First-principles data

crystal, symmetry, system, method, calculated E_g [eV], expt.
silver antimony sulfide, P2/c, -, MS1, 0.88, "AgSbS2 (miargyrite, monoclinic, Cc): band gap = 1.72 eV (powder, diffuse reflectance spectroscopy)"
Al5P2Sb3 (100), Imm2, 6.2 Å film, HSE06, 0.62, -
CrSb3Se4S4, C2/m, -, r2SCAN+rVV10, 0.00, -
Ca6Zn5Ga, Cmmm, "(010) surface, 22.9 Å film", HISS, 0.00, -
SnZnS2, Cm, "sheet, 1 layer", LDA, 1.83, -
Ca2NiWO6, P21/c, "(010) surface, 8.3 Å film", PBEsol+DMFT, 2.62, -
Cu3Ga, Pm-3m, -, HSE06, 0.00, -
mercury selenide (100), Pmn2_1, 3.9 Å film, mTASK, 1.69, bulk HgSe (F-43m): band gap = 0.0 eV (zero-gap material)
strontium hexafluorogermanate, Immm, -, WC, 6.33, -
Zr6RuTe2, P-62m, -, HSE06, 0.00, -
Sc3Pd2 (110), P4/mmm, 4.6 Å film, HSE06, 0.00, -
Ba3Ag4Sn2, C2/m, -, r2SCAN+SOC, 0.00, -